With r²SCAN, we obtain for As3 La1 Zn3 (#194) a volume of 22.5 Å³/atom. In experiments on As3 La1 Zn3 (Pnma), the volume is 21.41 Å³/atom (296 K, diffraction).
Calculations on Eu1 Li2 S4 Si1 (#121) with r2SCAN+U, with Eu²⁺ and U = 5 eV yield a band gap with the 4f electrons by r2SCAN+U of 2.78 eV.
Calculations on Ag1 Al1 O8 Se2 (#12) with r²SCAN yield a density of 4.49 g/cm³, an energy above competing phases of 0 meV/atom and a cohesive energy of 4.02 eV/atom.
Calculations on F2 Ge1 (#19) (compare: mixture) with PBE against the same mixture yield an energy in PBE above the mixture of its competing phases of -53 meV per atom.